At the DFT-r2SCAN level, cinnabar-type HgO (remark: without LO-TO splitting) shows a top optical phonon of 597 cm⁻¹.
According to SevenNet-0 (machine-learned potential), C2HfSi (Pmc21) (remark: without LO-TO splitting) has a top optical phonon of 770 cm⁻¹.
Experiment gives S2Si (bulk chain structure of edge-sharing tetrahedra, Ibam) a highest zone-centre phonon of 630 cm⁻¹ (Raman). According to DFT-PBEsol, S2Si (Cc) (remark: without LO-TO splitting) has a top optical phonon of 559 cm⁻¹.
According to DFT-PBEsol, AsLiZn (P4/nmm) (remark: without LO-TO splitting) has a top optical phonon of 316 cm⁻¹.
At the HSE06+D3 level, ordered GaTe0.5Se0.5 (P-6m2) (+2.4% uniaxial strain along [11-20]) (remark: without LO-TO splitting) shows a top optical phonon of 297 cm⁻¹.
According to DFT-PBEsol, AsB2In2Sb3 (Pmm2) (remark: without LO-TO splitting) has a top optical phonon of 505 cm⁻¹.
At the DFT-HSE06 level, Fe3Co4Ge (P4/mmm) (remark: without LO-TO splitting) shows a top optical phonon of 295 cm⁻¹.
According to DFT-PBEsol, Rh5Sb3 (Cmmm) (remark: without LO-TO splitting) has a top optical phonon of 245 cm⁻¹.
At the DFT-HSE06 level, Ir2InPb (P4/mmm) (remark: without LO-TO splitting) shows a top optical phonon of 176 cm⁻¹.
At the DFT-r2SCAN level, AgCd2InS4 (I-42m) (-4.5% biaxial strain in the (001) plane, other dimensions held) (remark: without LO-TO splitting) shows a top optical phonon of 351 cm⁻¹.
At the DFT-PBEsol level, Cu2ZnGeSe3Te (Cm) (on the lattice of Cu2CdGeSe3Te) (remark: without LO-TO splitting) shows a top optical phonon of 231 cm⁻¹.
At the SevenNet-0+D3(BJ) (machine-learned potential) level, In2NP (P3m1) (+1.5% biaxial strain in the (0001) plane) (remark: without LO-TO splitting) shows a top optical phonon of 472 cm⁻¹.
According to Stillinger-Weber (force field), ordered Cd0.5Hg0.5Te (R3m) (remark: without LO-TO splitting) has a top optical phonon of 201 cm⁻¹.
At the PET-OMat-S (machine-learned potential) level, Cr2In (I4/mmm) (remark: without LO-TO splitting) shows a top optical phonon of 280 cm⁻¹.
At the PET-OMAD-S (machine-learned potential) level, AlCa2Sr (P4mm) (remark: without LO-TO splitting) shows a top optical phonon of 202 cm⁻¹.
At the DFT-HSE06 level, L10 IrV (+3.6% shear strain between [110] and [001]) (remark: without LO-TO splitting) shows a top optical phonon of 263 cm⁻¹.